First-principles data

GGA-PBEsol predicts that TiNbCN (P4/mmm) has a formation energy per atom of -1.22 eV per atom.

PET-OMAD-S (machine-learned potential) gives L10 PtZn a volume of 13.9 Å^3/atom. As measured, it has a volume of 14.40 Å³/atom (diffraction).

PET-OMat-S (machine-learned potential) predicts that KF (Fm-3m) (+1.5% biaxial strain parallel to (001)) has a volume of 20.4 Å^3/atom. Experiment gives unstrained KF (Fm-3m) a volume of 19.11 Å³/atom (diffraction).

GGA-PBE gives zincblende ZnO (+2% biaxial strain parallel to (001)) a calculated bandgap energy of 0.63 eV. Experimentally, unstrained ZnO (zinc blende, F-43m) has a band gap of 3.27 eV.

GGA-PBEsol predicts that wurtzite BP (P63mc) has a minimum optical phonon frequency ω_min at the Γ point (imaginary modes negative) of 209.8 cm^-1, a direction-averaged optical dielectric constant of 9.222, an isotropically averaged refractive index n(λ → ∞) of 3.037 and a linear birefringence (e-ray index minus o-ray index) of 0.084. When BP (F-43m) is measured, the refractive index is 3.34 (at 458 nm, 298 K, Brewster angle). When BP (zinc-blende, F-43m) is measured, the electronic permittivity is 8.2.

GGA-PBEsol gives Zr3HfN4 (Cmmm) (fixed Zr3TiN4 cell) a resistivity ρ at 300 K of 10.7 micro-ohm cm.

PET-OMAD-S (machine-learned potential) predicts that KYTe2 (R-3m) has an elastic constant C44 of 19.92 GPa, a Voigt-Reuss-Hill Poisson ratio ν_VRH of 0.245, a longitudinal sound velocity v_l (polycrystalline) of 3.370 km/s, a v_t (polycrystal) of 1.959 km/s and a Debye temperature from elastic constants of 199.4 K.

GGA-PBEsol gives rock-salt NaF (Fm-3m) (-0.5% biaxial strain in the (001) plane) (remark: without LO-TO splitting) a top zone-centre optical mode of 252 cm^-1. As measured, unstrained NaF (Fm-3m) has a highest zone-centre phonon of 250.5 cm⁻¹.

GGA-PBEsol gives antifluorite Be2C (under 10 GPa) (remark: without LO-TO splitting) a top zone-centre optical mode of 750 cm^-1.

HSE06@PBE predicts that chalcopyrite MgGeAs2 has a calculated minimum vertical band gap of 1.390 eV.

PET-MAD-S 1.6 (machine-learned potential) gives Li3Sb (Fm-3m) (ε_[111] = -0.5%, uniaxial) an E_strain of 0.117 meV atom⁻¹ and a uniaxial stress (tension positive) of -0.457 GPa.

GGA-PBEsol gives Cs2KLa3S6 (C2/m) (remark: doubtful) an electron band mass of 0.60 m_0.

DFT-LDA gives Ga2ScN3 (I-4m2) an electron band mass of 0.26 m_0.

PET-OMat-S (machine-learned potential) predicts that TiMoN (P3m1) has a formation energy per atom of -0.90 eV per atom.

PET-OMat-S (machine-learned potential) gives TaAs (P-6m2) a formation energy per atom of -0.51 eV per atom.

GGA-PBE gives zincblende ZnS (F-43m) (+3% biaxial strain parallel to (001)) an electron band mass of 0.17 m_0. In the lab, unstrained ZnS (cubic, F-43m) shows an electron mass of 0.34 m_e.

GGA-PBE predicts that Sr4SO3 (Pm-3m) has a volume of 20.7 Å^3/atom.

PET-OMat-S (machine-learned potential) gives MgZnSe2 (P3m1) a G_VRH of 19.59 GPa, a Young's modulus (Voigt–Reuss–Hill average) of 51.84 GPa, an elastic constant C11 of 76.22 GPa, an elastic constant C12 of 37.77 GPa, an elastic constant C13 of 30.66 GPa and an elastic constant C33 of 88.97 GPa.

GGA-PBEsol gives Ba2AlTaO6 (Fm-3m) a G_VRH of 105.0 GPa, a Young's modulus (Voigt–Reuss–Hill average) of 262.9 GPa, a Voigt-Reuss-Hill Poisson ratio ν_VRH of 0.251, a longitudinal sound velocity v_l (polycrystalline) of 6.419 km/s and a v_t (polycrystal) of 3.699 km/s.

SevenNet-l3i5 (machine-learned potential) predicts that GaBP2 (P3m1) has a G_VRH of 44.39 GPa, a Young's modulus (Voigt–Reuss–Hill average) of 115.2 GPa, an elastic constant C11 of 131.6 GPa, an elastic constant C12 of 69.41 GPa, an elastic constant C13 of 57.89 GPa and an elastic constant C33 of 242.6 GPa.

PET-OMAD-S (machine-learned potential) predicts that MgZn3Se4 (P-43m) has a v_t (polycrystal) of 2.215 km/s and a Debye temperature from elastic constants of 258.6 K.

PET-OMat-S (machine-learned potential) predicts that AlSb has a volume of 30.2 Å^3/atom. When it is measured, the volume is 28.86 Å³/atom (diffraction).

GGA-PBEsol predicts that AlGaN2 (I-42d) (remark: without LO-TO splitting) has a top zone-centre optical mode of 712 cm^-1.

optB86b-vdW gives B2 IrAl (Pm-3m) (-1% biaxial strain in the (001) plane) a volume of 13.5 Å^3/atom.

PBE+SOC gives AlB2-type NbB2 (P6/mmm) (-1% biaxial strain parallel to (11-20)) a DOS near E_F (about ±0.2 eV) of 0.330 states/eV per atom and a ⟨v_F⟩ of 8.306 10⁵ m/s.

GGA-PBE predicts that AlB2-type VB2 (P6/mmm) has a DOS near E_F (about ±0.4 eV) of 0.401 states/eV per atom.

GGA-PBEsol predicts that CuAlTe2 (I-42d) has a formation energy per atom of -0.29 eV per atom.

GGA-PBEsol gives C15 TaBe2 a crystal density of 9.748 g/cm3, a mean distance to the closest neighbouring atom of 2.420 angstrom, an a of 6.473 angstrom and a mean Be-site bond distance (CN = 6) of 2.288 angstrom. Experimentally, it has a density of 9.79 g/cm³ (powder, pycnometry) and a = 6.51 Å (MgCu2 type).

rSCAN gives InAl2Sb2As (I-4m2) a calculated minimum vertical band gap of 0.781 eV.

GGA-PBE predicts that Cr3Si-type Mo3Al has a DOS near E_F (about ±0.2 eV) of 0.460 states/eV per atom.

GGA-PBEsol gives WTaC (R3m) a Debye temperature from elastic constants of 350.6 K.

GGA-PBE gives Li2CaGeO4 (I-42m) (+1.5% biaxial strain parallel to (001)) an E_strain of 2.141 meV atom⁻¹ and an average in-plane stress (tensile positive) of 2.037 GPa.